First-principles data

DFT-r2SCAN gives Ca2CoTaO6 (P21/c) a density of 6.28 g/cm³, an energy above competing phases of 20 meV/atom and a cohesive energy of 6.19 eV/atom.
DFT-r2SCAN predicts that C14 Al2Hf(10-13) surface (P63/mmc, no. 194) has a surface energy of 1.85 J/m2.
DFT-r2SCAN predicts that Zr6Sc2Mg2C3N7 (Cmmm, no. 65) has a density of 5.68 g/cm³, an energy above competing phases of 41 meV/atom, a cohesive energy of 6.66 eV/atom and a states at Fermi level of 0.10 per eV per atom.
DFT-r2SCAN predicts that SrBaNa4O4 (P-3m1, no. 164) has a net moment of 0.00 μB/atom.
r²SCAN+U+rVV10 predicts that spinel dilithium molybdate has an energy of formation of -2.21 eV/atom. As measured, Li2MoO4 (hexagonal, R-3) has a formation enthalpy of -1521 kJ/mol.
r²SCAN+U+rVV10 predicts that the (01-1) surface of Cu2B2O5 (P-1) has a surface energy of 0.43 J/m2.
DFT-HSE06 predicts that orthorhombic SBT (Cmc21, no. 36) has a calculated least direct gap of 3.78 eV. In experiments on SrBi2Ta2O9 (Cmc21), the band gap is 3.94 eV (photoconductivity).
the study of a defect (r²SCAN+rVV10, against HSE06's band edges, with one trapped carrier's self-interaction removed) predicts that lithium on the beryllium site (Li_Be) in AlBeNaTe3 (Cc, no. 9) has a defect's formation energy in mid-gap, under the growth that favours it of -0.23 eV.
an optimally tuned hybrid with spin-orbit coupling predicts that chalcopyrite cadmium silicon diarsenide has a calculated band gap of 1.41 eV. Experiment gives it a band gap of 1.6 eV (chalcopyrite, 298 K).
DFT-r2SCAN gives gadolinium ruthenate(211) surface (Fd-3m, no. 227) (remark: may be polar) a surface energy of 1.68 J/m2.
the study of doping limits (r²SCAN, against HSE06's band edges) predicts that LiP3H2 (Cc) has a p-type doping limit above the valence-band top of 0.79 eV, a n-type doping limit below the conduction-band bottom of 0.56 eV and a lower doping limit of 0.56 eV.
DFT-PBEsol gives Bi2Ru8Hf3Sc3 (Pm-3m, no. 221) a volume of 16.5 Å³/atom.
DFT-r2SCAN gives Fe3ScSi2(11-20) surface (P6/mmm, no. 191) a work function of 3.99 eV.
DFT-r2SCAN predicts that Ca8SrN6 (C2/m, no. 12) has an energy of formation of -0.89 eV/atom.
DFT-HSE06 gives VTaO5 (Pnma, no. 62) a calculated least direct gap of 3.58 eV and a calculated band gap with spin-orbit coupling of 3.55 eV.
DFT-r2SCAN gives CrPdO4 (Cmmm, no. 65) a largest atomic moment of 1.56 μB, a magnetisation of 0.00 T and a lead of parallel spins over the best other order of -21.4 meV per magnetic atom.
DFT-r2SCAN predicts that BeWO4 (Pm-3n) has a hole self-trapping energy of 0.52 eV and a depth of the self-trapped hole's level of 1.31 eV.
a hybrid's calculation of manganese's light (HSE06 ΔSCF on r²SCAN+U's structure, scaled to measurement) gives In2Zn3F8 (C2/m, no. 12) an energy of Mn²⁺'s emission of 2.03 eV.
r²SCAN+rVV10 predicts that digallium tritelluride (P42/n, no. 86) has an energy of formation of -0.31 eV/atom. In experiments on Ga2Te3 (α, F-43m), the formation enthalpy is -239 kJ/mol.
r²SCAN+rVV10 gives PtTe(0001) surface (R-3m, no. 166) a work function of 4.77 eV.
DFT-r2SCAN predicts that ZnY7S5 (Cmcm, no. 63) has a net moment of 0.00 μB/atom.
DFT-r2SCAN predicts that Ru4Cu (P-3m1) has a bulk modulus of 282 GPa.
r²SCAN+rVV10 gives GeOsSe (Pmn21) a net moment of 0.00 μB/atom.
r²SCAN+D4 gives zirconium tritelluride(001) surface (P21/m, no. 11) a surface energy of 0.15 J/m2.